Computed values

Nb2WTiC4 (space group Cm, No. 8) / PET-OMat-S (machine-learned potential) / atomic volume 11.2 A^3/atom
gallium niobate (space group Cmcm, No. 63) / PBEsol+U / me* 0.82 m_0
Ga3NAs2 (space group P3m1, No. 156), at p = 3 GPa / DFT-LDA / computed electronic band gap 0.00 eV
CuAu-ordered In0.5Ga0.5P (space group P-4m2, No. 115) / DD-r²SCANH / computed electronic band gap 1.81 eV; vs observed: In0.5Ga0.5P (alloy, F-43m): band gap 1.85 eV (direct)
scheelite-type calcium molybdate, [110] axis strained uniaxially by +1.5% / DFT (PBEsol) / atomic volume 12.8 A^3/atom; vs observed: unstrained CaMoO4 (I41/a): volume 12.98 Å³/atom (diffraction)
HfV2B6 (space group P6/mmm, No. 191) / MS2 / DOS within ~0.2 eV of EF 0.408 states/eV per atom
KSbTe2 (space group R-3m, No. 166) / HLE17 (remark: doubtful) / harmonic average of the effective mass of holes over crystal directions 1.337 m_0
CsKAuBi (space group Ama2, No. 40) / DFT (PBEsol) / ΔHf -0.39 eV atom⁻¹
LuSc2InN4 (space group I4/mmm) / DFT (PBEsol) / computed Eg (direct) 0.485 eV
GaBP2 (space group R3m) / r²SCAN+D3(BJ) / atomic volume 15.6 A^3/atom
V8NiPd3 (space group C2/m, No. 12) / SG4 / DOS within ~0.4 eV of EF 1.042 states/eV per atom / ΔE_mix vs. Fmmm V2Pd and Fmmm V2Ni 5.303 meV per atom
γ-nickel orthosilicate, (110) in-plane biaxial strain of -1.6% / Hartree-Fock / atomic volume 9.4 A^3/atom; vs observed: unstrained Ni2SiO4 (Fd-3m): volume 9.30 Å³/atom (293 K, diffraction)
α-WSnO4, (100) in-plane biaxial strain of +2.25% / PET-OMAD-S (machine-learned potential) (remark: without LO-TO splitting) / highest optical phonon frequency at Γ 932 cm^-1; vs observed: unstrained WSnO4 (Pnna): highest zone-centre phonon 778 cm⁻¹ (powder, micro-Raman spectroscopy)
Cs2SrPb2Se4 (space group C2/m) / vdW-DF-cx / me* 0.36 m_0
RuNiAgAl2 (space group I4mm), +1.5% biaxial strain in the (001) plane / r²SCAN+rVV10 / atomic volume 13.7 A^3/atom
IrCu7 (space group P4/mmm, No. 123) / r²SCAN+SOC / ΔHf 0.05 eV atom⁻¹